Simulation summary

We ran AM05 on Ti4PdPtNi2Si4 (Pm, no. 6) (remark: doubtful: it includes the strain energy of another functional's geometry) and found that its formation energy per atom is -0.80 eV per atom. We ran DFT (r2SCAN) on CoNiCu4Al4 (Cm, no. 8) (at 3 GPa) and found that its V/N is 12.7 Å^3/atom. When CoCuAs (P4/nmm, no. 129) is calculated with hybrid DFT (HSE06) (remark: doubtful: it includes the strain energy of another functional's geometry), the formation energy per atom is -0.12 eV per atom. We ran DFT-PBEsol on Ca3Ga2O6 (I4/mmm, no. 139) (+1% uniaxial strain along [100]) and found that its optical transition energy (median) is 8.158 eV, its strain energy Es is 0.083 meV per atom and its uniaxial stress (+ tensile, − compressive) is 0.263 GPa. When VPt2SSe5 (P3m1, no. 156) is calculated with DFT (LDA), the density of states within about 0.2 eV of the Fermi energy is 0.433 states/eV per atom, the near-EF spin polarization is 66.80 % and the maximum atom-resolved spin moment is 1.356 μ_B. When NpGe3 (P4/mmm, no. 123) is calculated with BEEF-vdW, the net spin moment is 0.00 μB/atom. We ran DFT (r2SCAN) on SrPbMo2O8 (I-4, no. 82) (-1.6% uniaxial strain along [001]) and found that its strain energy Es is 1.069 meV per atom and its uniaxial stress (+ tensile, − compressive) is -1.253 GPa. We ran r2SCAN+rVV10 on BaZn2Si (R3m) and found that its V/N is 23.4 Å^3/atom. When AgGaSe2 (R-3m) is calculated with MS-PBEl, the calculated Eg is 0.19 eV. In the lab, AgGaSe2 (I-42d) shows a band gap of 1.83 eV. We ran DFT (r2SCAN) on niobium(IV) oxide (I4_1/amd, no. 141) (-3% biaxial strain in the (001) plane) and found that its calculated Eg is 0.00 eV. In the lab, unstrained NbO2 (I41/a) shows a band gap of 0.88 eV. When LiNbIrAl (P-43m, no. 215) is calculated with optPBE-vdW, the V/N is 14.7 Å^3/atom. When diantimony trioxide (P2_1/m, no. 11) is calculated with r2SCAN+D3(BJ), the distance from antimony to the closest atom in its first coordination shell is 1.967 Å and the largest Sb–ligand distance in the first coordination shell is 2.004 Å. When HfWS4 (C2/m, no. 12) is calculated with BEEF-vdW, the V/N is 21.6 Å^3/atom. When C3H5AuClN (P2_1/m, no. 11) is calculated with rVV10, the calculated Eg is 3.33 eV. When CsRbO2 (C2, no. 5) (C2 order with 62% unlike pairs) is calculated with DFT-PBEsol, the calculated Eg is 2.00 eV. When CdO (Fm-3m) (-4.5% uniaxial strain along [001]) is calculated with hybrid DFT (HSE06), the V/N is 13.0 Å^3/atom. Experiment gives unstrained CdO (Fm-3m) a volume of 12.94 Å³/atom (diffraction). When beta-bismuth trioxide is calculated with DFT-PBEsol, the optical transition energy (median) is 5.198 eV. We ran BEEF-vdW on Cd2FeHgTe4 (Pmm2, no. 25) and found that its net spin moment is 0.00 μB/atom. We ran hybrid DFT (HSE06) on Rb2WClI2Br3 (Fmm2, no. 42) (-0.5% uniaxial strain along [100]) (remark: doubtful) and found that its calculated Eg is 0.24 eV. We ran DFT (r2SCAN) on AlGaN2 (P-3m1, no. 164) and found that its V/N is 8.8 Å^3/atom. When Co2AsO6 (P-31m, no. 162) is calculated with r2SCAN-L (remark: doubtful: it includes the strain energy of another functional's geometry), the formation energy per atom is -1.10 eV per atom. We ran PET-OMat-S (machine-learned potential) on Y2Co4Si3P (P4mm, no. 99) (+2% uniaxial strain along [110]) and found that its V/N is 14.6 Å^3/atom. We ran MACE-MPA-0 (machine-learned potential) on TiNb6Ga (Amm2) and found that its wavenumber of the lowest-lying optical phonon at the Brillouin zone centre (negative if imaginary) is 104.2 cm-1. We ran SevenNet-0 (machine-learned potential) on Hf3CoNi2Si3 (P3m1, no. 156) (+4.5% uniaxial strain along [0001]) and found that its V/N is 16.4 Å^3/atom.